Simulation summary

| Crystal | Space group | Case | measured | Method | Remark | Result |
|---|---|---|---|---|---|---|
| AgCu2S2O10 | C2/m | -3% uniaxial strain along [010] | - | PBEsol | - | strain energy Es 2.529 meV/atom; applied uniaxial stress (σ > 0 for tension) -1.799 GPa |
| Sb4 Te3 | R-3m, no. 166 | +5.4% shear, axes [11-20] and [0001] | - | LDA | - | strain energy Es 12.83 meV/atom; shearing stress (τ) 2.465 GPa |
| A15 V3Pb | Pm-3n | - | - | LDA | doubtful: it includes the strain energy of another functional's geometry | formation energy 0.2 eV atom⁻¹ |
| Cl2 Fe2 O4 Pb3 | I4/mmm, no. 139 | - | - | PBEsol+DMFT | - | largest paramagnetic-state d-shell local moment at long times 3.816 μB; max. d-shell μ_inst 3.856 μB |
| alpha-PbO2-type SnO2 | - | -1.2% uniaxial deformation along [001] | unstrained SnO2 (P42/mnm): volume = 11.91 Å³/atom (diffraction) | r2SCAN | - | cell volume per atom 12 Å³/atom |
| Cd1 F4 Sr1 | I41/a, no. 88 | - | - | SOGGA | doubtful: it includes the strain energy of another functional's geometry | formation energy -3.0 eV atom⁻¹ |
| Au1 Li3 S2 | R32, no. 155 | - | - | PBEsol | - | formation energy -0.8 eV atom⁻¹ |
| Mo2 Sb1 Te3 | P-3m1, no. 164 | - | - | r2SCAN+rVV10 | - | cell volume per atom 24 Å³/atom |
| Hf2 Re1 S3 Se3 | Cm, no. 8 | - | - | rVV10 | - | mean density of states in a window of roughly ±0.2 eV centred on EF 0.249 states/eV per atom |
| ilmenite ZnSnO3 | - | - | - | PBEsol | - | cell volume per atom 11 Å³/atom |
| CaLaBiZrO6 | R3 | - | - | r2SCAN | doubtful | electron effective mass 0.86 m₀ |
| Ga2 Mn2 S5 | P-3m1, no. 164 | magnetic ordering: ferromagnetic | - | vdW-DF-C09 | - | mean density of states in a window of roughly ±0.4 eV centred on EF 0.247 states/eV per atom; electron spin polarization in an energy window around EF 10.11 %; largest atomic spin magnetic moment 4.363 μB |
| MgSn2Bi2 | R-3m | - | - | PBEsol | - | mean density of states in a window of roughly ±0.2 eV centred on EF 0.357 states/eV per atom; GH 19.14 GPa; Hill Young's modulus EH 50.07 GPa; C11 74.14 GPa; C12 30.84 GPa; C13 33.68 GPa |
| Pt2 Sn1 Y1 | P63/mmc, no. 194 | - | - | r2SCAN | - | lattice constant a 4.529 Å; c 9.094 Å; density 12.29 g/cm3; average nearest-neighbor distance 2.802 Å; minimum distance from Y to its nearest neighbors 2.998 Å; longest Y–X distance (X = first-shell neighbor) 3.081 Å |
| Ag1 Cu1 | P4/mmm, no. 123 | -2.25% uniaxial deformation along [110] | - | OFR2 | - | mean density of states in a window of roughly ±0.2 eV centred on EF 0.278 states/eV per atom; average Fermi velocity 10.16 10⁵ m/s; strain energy Es 1.731 meV/atom; applied uniaxial stress (σ > 0 for tension) -1.513 GPa |
| Ba1 Co1 H6 Na1 | F-43m, no. 216 | - | - | MACE-MPA-0 (machine-learned potential) | - | cell volume per atom 12 Å³/atom |